DFT results

We ran r2SCAN+rVV10 on CoMgTe3 (R-3) and found that its V/N is 24 Å³/atom.
We ran r²SCAN on NiCo3Te8 (P-3m1) and found that its V/N is 23 Å³/atom.
When GeInPt2 (Pmmn) is calculated with r2SCAN+rVV10, the V/N is 18 Å³/atom.
We ran r²SCAN on Cr3GaPt4 (Cmmm) and found that its V/N is 14 Å³/atom.
When Cu6In (Imma) is calculated with r²SCAN, the V/N is 13 Å³/atom.
When Pt2CrO7 (P63mc) is calculated with r2SCAN+rVV10, the V/N is 14 Å³/atom.
When AlAsO6Sr2 (P6_3mc) is calculated with r²SCAN, the V/N is 11 Å³/atom.
We ran r2SCAN+rVV10 on Al9Cu4F2O22Sb3 (P-1) (no spin) and found that its V/N is 10 Å³/atom.
When Mg2SnPBr3 (P-3m1) is calculated with r2SCAN+rVV10, the V/N is 25 Å³/atom.
When PdSb3V3 (C2/c) is calculated with r2SCAN+rVV10, the V/N is 19 Å³/atom.
We ran r2SCAN+U+rVV10 on AlZrF7 (C2/m) (no spin) and found that its V/N is 12 Å³/atom.
When B-O5Ta2 (C2/c) is calculated with r2SCAN+rVV10, the V/N is 12 Å³/atom. Experiment gives O5Ta2 (Pmmm) a volume of 12.73 Å³/atom (diffraction).
We ran r²SCAN on VZnZr (P4/nmm) and found that its V/N is 17 Å³/atom.
We ran r²SCAN on AgO5SmU (P2_1/c) and found that its V/N is 15 Å³/atom.
When LiAg2VO4 (I-42m) is calculated with r²SCAN, the V/N is 13 Å³/atom.
We ran r²SCAN on CrHoO4 (P2_1/c) and found that its V/N is 12 Å³/atom. Experiment gives CrHoO4 (I41/amd) a volume of 13.21 Å³/atom (diffraction).
When CuFeNiS4 (Imma) is calculated with r2SCAN+rVV10, the V/N is 16 Å³/atom.
We ran r2SCAN+rVV10 on AlMn4NbSiW (R3m) and found that its V/N is 12 Å³/atom.
When HfIrSiTe6 (P2_1/m) is calculated with r2SCAN+rVV10, the V/N is 28 Å³/atom.
When O4Ru3 (P-1) is calculated with r²SCAN, the V/N is 11 Å³/atom.
When Cu2Ga5O2N (Pmm2) is calculated with r²SCAN, the V/N is 15 Å³/atom.
When As2Cs2Ni (Cmcm) is calculated with r²SCAN, the V/N is 32 Å³/atom.
We ran r2SCAN+rVV10 on CsMn2NaP2 (P4/nmm) and found that its V/N is 22 Å³/atom.
We ran r2SCAN+rVV10 on As5LaW2 (P-1) and found that its V/N is 20 Å³/atom.